First-principles data

perovskite SrIrO3 in Pnma, (001) surface, 8.3 Å film; PBEsol; workfunction: 5.15 eV; vs experimental value: SrIrO3 (orthorhombic perovskite, Pnma): work function 5.3 eV (film, XPS secondary electron cut-off)
ordered TiSnS0.5Se3.5 in #156, neutral S-on-Se antisite (S_Se) (site 7 of 7), simulation box of 36 atoms; r²SCAN+D3(BJ); average outward breathing displacement of the defect's nearest neighbours: -0.059 Å; maximum atomic displacement in the host lattice: 0.059 Å
LaSnSbO6 in P-31m; PBEsol; average volume per atom: 14.4 Å^3/atom
W2MoN3 in P-6m2, B substituting for N (next to 6 W), 1 in 12; MS2; DOS within ~0.4 eV of E_F: 0.469 states/eV per atom
antiperovskite Ca3SnO in Pm-3m; HSE06; formation energy from the elements: -1.69 eV per atom
yttrium scandate in #31; PBEsol; average volume per atom: 11.4 Å^3/atom
Sr5AgZn4 in P4/mmm, (110) surface, 10.7 Å film; HSE06 (remark: doubtful); DOS within ~0.2 eV of E_F: 0.726 states/eV per atom
MgSc3Pd12 in P4/mmm, neutral Sc vacancy (site 2 of 2), 32-atom cell; r²SCAN; average outward breathing displacement of the defect's nearest neighbours: -0.047 Å; maximum atomic displacement in the host lattice: 0.131 Å
Zr2CrTi3 in #194; PBEsol; formation energy from the elements: 0.06 eV per atom
Au3TaSe2S2 in #35; r²SCAN; S-wave velocity of the polycrystalline material: 1.516 km s⁻¹; Debye temperature (elastic): 167.8 K
K5CuSb2 in R-3m, (10-10) surface, 8.5 Å film; r²SCAN; workfunction: 2.48 eV
MgVO2 in #12, substitutional Y impurity at the Mg site (Y_Mg), on 1 of 8 sublattice sites; PBEsol; substitution energy: 0.49 eV